DFT results

crystal; space group; lab value; functional; calculated bandgap energy [eV]
cubic CdF2; -; band gap = 8.0 eV (approximate value); r2SCAN+rVV10; 3.77
Li5Ti3Ge2B5O20; C2; -; r²SCAN; 4.57
ReSi2O3(PO4)3; P-1; -; DD-r2SCANH with spin-orbit coupling; 5.74
NbSbO4; Cc; NbSbO4 (Pna21): band gap = 3.1 eV (powder, diffuse reflectance); r2SCAN+rVV10; 2.87
BaAlGeH; P3m1; -; r²SCAN; 1.02
RuCu2Be3; P4/mmm; -; r²SCAN; 0.00
Mg4Ag3Bi; P4/mmm; -; r²SCAN; 0.00
TlAuI2; R-3m; -; r2SCAN+rVV10; 2.07
LiAlS2; P41212; -; HSE06; 4.84
MgSb2I2; R-3m; -; HSE06; 1.78
Li4Ge3Te6; C2; -; HSE06; 1.07
BeNH; Pmn21; -; r²SCAN; 4.04